Within r2SCAN+D3(BJ)-ATM, YSbO4 in I41/amd is found to have a theoretical energy gap of 3.20 eV.

Al4PAs3 in Pmm2 (in the unit cell of Ga4PAs3) was studied in hybrid DFT (HSE06), where its theoretical energy gap equals 1.98 eV.

Zr3InN in Pmmm was studied in WC, where its atomic volume equals 18.4 A^3/atom.

Within DFT (PBEsol), Mg2Cd2Zn2Se5S in C2 is found to have a theoretical minimum direct band gap of 1.284 eV.

CaOsPtSi2 in I-4m2 was studied in DFT (PBEsol), where its C33 equals 236.4 GPa, its C44 equals 80.74 GPa, its VRH Poisson's ratio equals 0.247, its isotropic aggregate VP equals 5.322 km s⁻¹, its vt (polycrystal) equals 3.085 km s⁻¹ and its elastic Debye temperature θD equals 398.9 K.

RuRh2Zn in P4/mmm was studied in MACE-MPA-0 (machine-learned potential) (remark: without LO-TO splitting), where its highest Γ-point phonon frequency equals 197 cm-1.

Within DFT (r2SCAN), CuAu-type copper indium selenide is found to have an atomic volume of 24.6 A^3/atom. Experimentally, CuInSe2 (I-42d) has a volume of 24.30 Å³/atom (293 K, diffraction).

Within hybrid DFT (HSE06), 3R-molybdenum(IV) telluride (at a pressure of 6 GPa) is found to have a theoretical energy gap of 0.83 eV. When MoTe2 (phase not stated) at ambient pressure is measured, the band gap is 1.0 eV (bulk).

La3NOSeS in Cm was studied in SevenNet-0 (machine-learned potential), where its K0 equals 44 GPa.

Within SevenNet-0 (machine-learned potential), AgTlGeF6 in P312 is found to have an E_form of -2.03 eV/atom.

RaAuTeF in P4/nmm was studied in DFT-LDA (remark: without LO-TO splitting), where its highest Γ-point phonon frequency equals 230 cm-1.

Within PET-OMat-S (machine-learned potential), TiCuAl2 in P4mm (remark: without LO-TO splitting) is found to have a highest Γ-point phonon frequency of 318 cm-1.

Within DFT (r2SCAN), CaSr5As4 in P-3m1 is found to have a calculated density of 4.012 g/cm^3, an average distance from each atom to its closest neighbor of 3.119 Å, an a-axis lattice constant of 5.158 Å, a lattice parameter c of 13.98 Å and a mean radius of the first coordination shell around the strontium site of 3.186 Å.

Within r2SCAN+D4, RbO2Cl in Cmcm (+1% (001) biaxial strain) is found to have a lowest ω_opt(Γ) (< 0 if imaginary) of 25.47 cm-1, an average ε∞ of 2.463 and a directionally averaged long-wavelength refractive index of 1.569.

Ag2BiSbSe4 in P2/m was studied in DFT (PBEsol), where its K0 equals 70 GPa.

MgY2ZrN4 in I-42m was studied in hybrid DFT (HSE06), where its elastic Debye temperature θD equals 397.8 K.